formula & space group & case & functional & volume [Å^3/atom] & expt. \\
\hline
Li2La2PbSi2 & Cmc21 & - & PBEsol & 22.5 & - \\
monoclinic Ga$_5$AlP$_4$As$_2$ & Cm & - & PET-OMat-S (machine-learned potential) & 21.8 & - \\
rhombohedral CaMg & R-3m & C2/m order & PBE+D3(BJ) & 32.5 & - \\
trigonal Sn$_3$S$_5$Se & P3m1 & +0.75% biaxial strain in the (0001) plane & PET-MAD-S 1.6+D3(BJ) (machine-learned potential) & 23.6 & - \\
orthorhombic Rb$_2$AgTaS$_4$ & Fddd & - & PBEsol & 28.8 & volume 29.64 Å³/atom (diffraction) \\
monoclinic K$_2$HfF$_6$ & C2/c & - & LDA & 13.2 & - \\
monoclinic Sb$_2$I$_2$F$_{11}$ & C2 & - & rev-vdW-DF2 & 18.1 & - \\
orthorhombic ordered TiGe$_{0.5}$Si$_{1.5}$ & C222 & - & r²SCAN & 14.5 & - \\
CuBiS3 & R3c & at 6 GPa & rev-vdW-DF2 & 19.1 & - \\
orthorhombic NaAgTe & Pnma & at 8 GPa & PET-OMat-S+D3(BJ) (machine-learned potential) & 20.8 & - \\
tetragonal SnSi$_2$ & I-4m2 & -0.75% biaxial strain in the (001) plane & LDA & 23.4 & - \\
rhombohedral LiBiO$_3$ & R-3c & - & PBEsol & 12.0 & - \\